First-principles data

Cd3Hg2Te5 [R3m, rhombohedral] / Stillinger-Weber (force field) / V/N: 34 Å³ per atom
MgCu2-type Al2Pu / hybrid DFT (HSE06) (remark: not the ground state) / magnetic moment per atom: 2.0 μB per atom
C4H12Br6O4Ta2 [P-1], -1.5% biaxial strain in the (001) plane / rVV10 (remark: doubtful) / harmonic mean of the directional hole effective masses: 3.737 m_0
Al7Co2Cu2 [C2/m, monoclinic] / DFT (r2SCAN) / density of states within about 0.4 eV of the Fermi energy: 0.326 states/eV per atom
zinc metagermanate ilmenite, -2.25% biaxial strain in the (11-20) plane / DFT-PBEsol / strong-absorption edge at α = 10 × 10⁴ cm⁻¹: 4.194 eV / spectral reflectance at 589 nm: 13.60 % / refractive index at 589 nm: 2.168 / extinction coefficient at 589 nm: 0.000 / refractive index at 193 nm: 2.318 / extinction coefficient at 193 nm: 0.698
CoVGe [I4mm, tetragonal] / DFT (r2SCAN) / second-order elastic constant C13: 171.6 GPa / second-order elastic constant C33: 272.8 GPa / second-order elastic constant C44: 103.7 GPa / Hill-averaged Poisson ratio: 0.333 / longitudinal wave speed c_L in a polycrystal: 6.099 km s⁻¹ / polycrystalline shear wave velocity: 3.051 km s⁻¹
C8H26Al2N4 [P-1, triclinic], at 1.5 GPa / r2SCAN+D3(BJ) (remark: doubtful: the cell isn't fully relaxed) / conduction-band effective mass: 1.05 m_0
In3AgP2Te2 [P-4m2, tetragonal] / DFT-PBEsol / incompressibility: 55 GPa
Ti3C2N [Immm, orthorhombic], at 6 GPa / DFT (r2SCAN) / maximum distance from C to its first-shell neighbors: 2.139 angstrom / volume change: -2.077 %
Sc2NbSbO8 [Cmmm] / hybrid DFT (HSE06) / theoretical VBM–CBM gap: 3.0 eV
Ba2BiSbO6 [C2/m] / SevenNet-l3i5 (machine-learned potential) / formation energy per atom: -2.0 eV per atom
Ir6TiZr [Fm-3m, cubic], -1.6% uniaxial strain along [001] / DFT (r2SCAN) / ρ_calc: 18.04 g/cm3 / ⟨d_NN⟩: 2.751 angstrom / shortest bond length from Ir to its first coordination sphere: 2.751 angstrom / maximum distance from Ir to its first-shell neighbors: 2.780 angstrom / avg. transverse strain ε_T: 0.551 %
SnZn3CdO6 [R3m, rhombohedral] / GW (G₀W₀@HSE06) / theoretical E_g (direct): 1.620 eV
Ni2Co6SiGe3 [P3m1, trigonal] / PET-OMat-S (machine-learned potential) / formation energy per atom: -0.2 eV per atom
monoclinic benzene (C6H6), at 1 GPa / HSE06+D3 (remark: doubtful: two programs disagree under rVV10) / volume change: -8.332 %
MoHf7 [I4/mmm, tetragonal] / optB86b-vdW (remark: doubtful: it includes the strain energy of another functional's geometry) / formation energy per atom: 0.1 eV per atom
IrCoSb2O8 [P-1, triclinic] / DFT (r2SCAN) / V/N: 11 Å³ per atom
MnCa2O3 [Immm, orthorhombic] / DFT (LDA) / maximum site-projected spin moment: 4.061 Bohr magnetons
AlSnIr2Fe2Ti2 [P-4m2, tetragonal] / DFT (r2SCAN) / lattice constant a: 4.250 angstrom / lattice parameter c: 6.253 angstrom / ρ_calc: 10.84 g/cm3 / ⟨d_NN⟩: 2.615 angstrom / shortest bond length from Fe to its first coordination sphere: 2.607 angstrom / maximum distance from Fe to its first-shell neighbors: 3.260 angstrom
CdAgSbS4 [I-4, tetragonal], on the lattice of AgCdPS4 / DFT (r2SCAN) / conduction-band effective mass: 0.31 m_0
CuAuAl2Se4 [I-4], at 2 GPa / hybrid DFT (HSE06) / lattice constant a: 5.702 angstrom / lattice parameter c: 11.02 angstrom / ρ_calc: 5.841 g/cm3 / ⟨d_NN⟩: 2.412 angstrom
Ta5ZrC4 [P3m1, trigonal] / MS1 / density of states within about 0.2 eV of the Fermi energy: 0.549 states/eV per atom
Al2LuYO6 [P-3m1, trigonal], -1% uniaxial strain along [1-100] / DD-r2SCANH / theoretical VBM–CBM gap: 6.6 eV
Co5W [Cmmm, orthorhombic] / DFT-PBEsol / formation energy per atom: 0.0 eV per atom
perfluoropentacene (C22F14) [P21/c, monoclinic], -1% biaxial strain in the (010) plane / HSE06+D3 / V/N: 11 Å³ per atom [experiment: unstrained C22F14 (P21/c): volume = 11.07 Å³/atom (173 K, diffraction)]
Zr2ScAs [Cmcm, orthorhombic] / LDA (VWN) / theoretical VBM–CBM gap: 0.0 eV
MnBO3 [R-3c, rhombohedral] / HSEsol / theoretical VBM–CBM gap: 0.0 eV
KScSSe [R3m] / hybrid DFT (HSE06) / formation energy per atom: -1.9 eV per atom
RhV3Ti2 [R-3m, rhombohedral] / hybrid DFT (HSE06) / formation energy per atom: -0.4 eV per atom
Rb2GeBr3Cl2I [Cm, monoclinic], Cm order with 60% unlike pairs / DFT (r2SCAN) / strong-absorption edge at α = 10 × 10⁴ cm⁻¹: 5.233 eV / spectral reflectance at 589 nm: 11.65 % / refractive index at 589 nm: 1.964 / extinction coefficient at 589 nm: 0.327 / refractive index at 193 nm: 2.176 / extinction coefficient at 193 nm: 0.588
lanthanum cobaltite (LaCoO3) [Imma, orthorhombic] / PET-OMat-S (machine-learned potential) / V/N: 12 Å³ per atom [experiment: LaCoO3 (Pm-3m): volume = 11.15 Å³/atom (diffraction)]
Al2PtCo [P21, monoclinic], -1.5% uniaxial strain along [100] / DFT (r2SCAN) / density of states within about 0.2 eV of the Fermi energy: 0.208 states/eV per atom / spin polarisation near the Fermi level: -6.85 % / maximum site-projected spin moment: 1.171 Bohr magnetons